First-principles data

Formula	Space group	Case	Method	V/N [Å^3/atom]	observed
HfO2	P42/nmc	+3% uniaxial strain along [100]	optB88-vdW	11.2	unstrained HfO2 (P21/c): volume 11.53 Å³/atom (diffraction)
CoNi$_{2}$Si$_{6}$	P$\bar{3}$m1, No. 164	-	GGA-PBE	13.2	-
Sb$_{2}$S$_{3}$	C2/m, No. 12	-	PBE+D3(BJ)	23.8	Sb2S3 (Pnma): volume 24.30 Å³/atom (diffraction)
Cs$_{2}$Zn$_{3}$N$_{2}$Se	P6/mmm, No. 191	at 3 gigapascals	PET-OMAD-S+D3(BJ) (machine-learned potential)	25.0	-
Au2CuSn3	Cm	-1% biaxial strain in the (010) plane	GGA-PBEsol	21.0	-
GaIn$_{2}$N$_{3}$	P3m1, No. 156	-	GGA-PBEsol	14.1	-
δ-TiN	-	-	GGA-PBE	9.6	volume 9.49 Å³/atom (diffraction)
CsCl-type ScRu	-	at 2 gigapascals	GGA-PBE	16.3	ScRu (Pm-3m) at ambient pressure: volume 16.43 Å³/atom (diffraction)
ZrPtSi	Pnma, No. 62	-	MACE-MPA-0 (machine-learned potential)	16.6	volume 16.17 Å³/atom (295 K, diffraction)
InAl$_{3}$As$_{4}$	Cm, No. 8	-1% uniaxial deformation along [001]	GGA-PBEsol	24.0	-
Cd$_{2}$SeTe	R3m, No. 160	ε$_{biax}$ = +2% in the (0001) plane	PBE+D3(BJ)	32.7	-
FeCo$_{3}$	Pm$\bar{3}$m, No. 221	-	MACE-MPA-0 (machine-learned potential)	11.3	-